DFT results

| Formula | Symmetry | Method | Result | observed |
|---|---|---|---|---|
| Sn5CdO6 | P4mm | r2SCAN+D3(BJ) | theoretical density 6.485 g/cm3; nearest-neighbor distance averaged over all atoms 2.203 Å; cell length a 3.820 Å; lattice parameter c 14.07 Å; mean Cd-site bond distance (CN = 4) 2.202 Å | - |
| cotunnite-type PbBr2 | - | GLLB-SC | calculated lowest direct bandgap 5.424 eV | band gap 4.1 eV (8 K, two-photon excitation spectroscopy) |